In the lab, MnCo2Ge (Fm-3m) shows an ordered moment of 3.25 μB (for Mn, XMCD). HSE06 gives Heusler MnCo<sub>2</sub>Ge an electronic density of states near the Fermi level (within about 0.2 eV) of 0.479 states/eV per atom, an electron spin polarization in an energy window around E<sub>F</sub> of -30.91 % and a largest atomic spin magnetic moment of 3.660 μB.
HSE06+D3(BJ) gives ZrTi<sub>2</sub>Se<sub>6</sub> (P-3m1) an electronic density of states near the Fermi level (within about 0.2 eV) of 0.075 states/eV per atom, a polycrystalline shear modulus in the Voigt-Reuss-Hill approximation of 35.43 GPa, a Young's modulus E in the Hill approximation of 83.91 GPa, an elastic modulus C<sub>11</sub> of 129.4 GPa, an elastic modulus C<sub>12</sub> of 24.97 GPa and an elastic modulus C<sub>13</sub> of 13.08 GPa.
WC gives Sc<sub>6</sub>TaNbO<sub>2</sub> (Fm-3m) an electronic density of states near the Fermi level (within about 0.4 eV) of 1.117 states/eV per atom.
LDA gives NbPt (Pmma) a volume of 15.8 Å3/atom.
TPSSh gives Pb<sub>2</sub>CdSSe<sub>2</sub> (P-3m1) a computed E<sub>g</sub> of 1.04 eV.
r2SCAN50 predicts that SrSn2Sb2 (C2/m) has a computed E<sub>g</sub> of 1.22 eV.
HSE06 predicts that GeSi<sub>5</sub>C<sub>5</sub>Sn (P3m1) (under an applied pressure of 5 GPa) has an electronic density of states near the Fermi level (within about 0.4 eV) of 0.096 states/eV per atom.
WC predicts that CoNi<sub>2</sub>Ga (P4/mmm) has an electronic density of states near the Fermi level (within about 0.2 eV) of 1.170 states/eV per atom, a mean Fermi speed of 1.902 10⁵ m/s, an electron spin polarization in an energy window around E<sub>F</sub> of -75.76 % and a largest atomic spin magnetic moment of 1.330 μB.
Experiment gives ZnSe (F-43m) a = 5.668 Å (sphalerite, 298 K) and a density of 5.266 g/cm³ (cubic, 300 K). r2SCAN predicts that zinc-blende ZnSe (F-43m) has an a of 5.665 angstrom, a density of 5.275 g/cm3, an average nearest-neighbor distance ⟨d<sub>NN</sub>⟩ of 2.453 angstrom, a shortest Zn nearest-neighbour distance of 2.453 angstrom and a maximum distance from Zn to its first-shell neighbors of 2.453 angstrom.
Measurements on Ba2BiSbO6 (C2/m) find a volume of 15.54 Å³/atom (diffraction). PBEsol gives monoclinic Ba<sub>2</sub>BiSbO<sub>6</sub> a volume of 15.5 Å3/atom.
HSE06 gives Co2AlSi2 (P-3m1) (remark: doubtful: it includes the strain energy of another functional's geometry) a formation enthalpy of -0.37 eV/atom.
LDA predicts that LaTiSiGe2 (I-4m2) (on the lattice of LaTiAlGe2) has an electronic density of states near the Fermi level (within about 0.2 eV) of 0.938 states/eV per atom.
MS0 predicts that Mn<sub>4</sub>HgSeTe<sub>4</sub> (I-4) (remark: not the ground state; doubtful: it includes the strain energy of another functional's geometry) has a formation enthalpy of -0.42 eV/atom.
PBEsol gives ScCo<sub>2</sub>Zr (Fm-3m) a density of 6.975 g/cm3, an average nearest-neighbor distance ⟨d<sub>NN</sub>⟩ of 2.698 angstrom, an a of 6.231 angstrom and an average distance from the Zr site to its 8 nearest neighbors of 2.698 angstrom.
SevenNet-l3i5 (machine-learned potential) predicts that NaLiZnTe<sub>2</sub> (P3m1) has a volume of 27.1 Å3/atom.
r2SCAN gives KB<sub>2</sub>SbO<sub>6</sub> (R-3) (remark: doubtful) a hole conductivity effective mass (directional harmonic mean) of 3.163 m₀.
Experiment gives SrGa2O4 (phase not stated) an optical gap of 4.7 eV (optical absorption). PBEsol gives SrGa<sub>2</sub>O<sub>4</sub> (Pnma) a computed E<sub>g</sub> of 2.89 eV.
SevenNet-0 (machine-learned potential) predicts that Sr<sub>8</sub>CoIrAu<sub>2</sub> (I4/mmm) has a volume of 36.0 Å3/atom.
QSGW predicts that Ge<sub>2</sub>SSe<sub>3</sub> (Cm) (-3.6% equibiaxial strain in (001)) has a computed E<sub>g</sub> of 2.80 eV.
r2SCAN+rVV10 gives Ge<sub>2</sub>SeTe (R3m) (+3% [1-100] uniaxial strain) a c-axis length of 23.65 angstrom, a density of 5.402 g/cm3, an average nearest-neighbor distance ⟨d<sub>NN</sub>⟩ of 2.675 angstrom, a shortest Ge nearest-neighbour distance of 2.596 angstrom, a maximum distance from Ge to its first-shell neighbors of 2.794 angstrom and an average transverse strain of -1.045 %.
HSE06 gives Zr2PdZn (P4/mmm) (remark: doubtful: it includes the strain energy of another functional's geometry) a formation enthalpy of -0.47 eV/atom.
In experiments on unstrained HgNi (P4/mmm), the volume is 13.98 Å³/atom (diffraction). HSE06 predicts that HgNi (Pm-3m) (-2.25% biaxial strain in the (001) plane) has a volume of 15.1 Å3/atom.
HSE06 gives In<sub>3</sub>GaP<sub>2</sub>Sb<sub>2</sub> (C2) a volume of 28.4 Å3/atom.
r2SCAN predicts that Nb<sub>2</sub>Pd<sub>3</sub> (Immm) (+3% [010] uniaxial strain) has an a of 2.765 angstrom, a b-axis length of 4.117 angstrom, a c-axis length of 14.02 angstrom, a density of 10.51 g/cm3, an average nearest-neighbor distance ⟨d<sub>NN</sub>⟩ of 2.735 angstrom and a shortest Nb nearest-neighbour distance of 2.727 angstrom.
HSE12+SOC predicts that HfPt2Se3Te3 (P3m1) has an electronic density of states near the Fermi level (within about 0.2 eV) of 0.101 states/eV per atom.
PET-OMAD-S (machine-learned potential) gives MoCo2Al3 (P4/mmm) a min. optical phonon freq. at Γ (imag. as negative) of 137.5 cm-1.
r2SCAN predicts that Ga2Al2As3Sb (C2) (-3% biaxial strain in the (001) plane, other dimensions held) has an E<sub>strained</sub> − E<sub>unstrained</sub> of 23.97 meV per atom and an average in-plane stress (σ<sub>xx</sub> + σ<sub>yy</sub>)/2 (tensile > 0) of -5.609 GPa.
rSCAN predicts that NiAs-type BeTe (P6<sub>3</sub>/mmc) has an electronic density of states near the Fermi level (within about 0.2 eV) of 0.143 states/eV per atom and an energy relative to zinc blende of 567.2 meV per atom.
r2SCAN+rVV10 gives CuMn<sub>2</sub>InTe<sub>4</sub> (I-42m) a volume of 30.2 Å3/atom.
rVV10 predicts that Sn<sub>3</sub>SeS<sub>5</sub> (P3m1) ((0001) in-plane biaxial strain of +1.5%, no out-of-plane cell relaxation) has a computed E<sub>g</sub> of 0.67 eV.
HSEsol gives CuBC4N4 (P-43m) a volume of 15.6 Å3/atom.
SevenNet-l3i5+D3(BJ) (machine-learned potential) predicts that Cd<sub>2</sub>Sn<sub>2</sub>As<sub>2</sub>BiSb (C2) (under an applied pressure of 2 GPa) (remark: doubtful: it relaxed to a cell whose proportions differ from the given one's by over 8%; without LO-TO splitting) has a maximum zone-center phonon frequency (no LO-TO splitting) of 210 cm-1.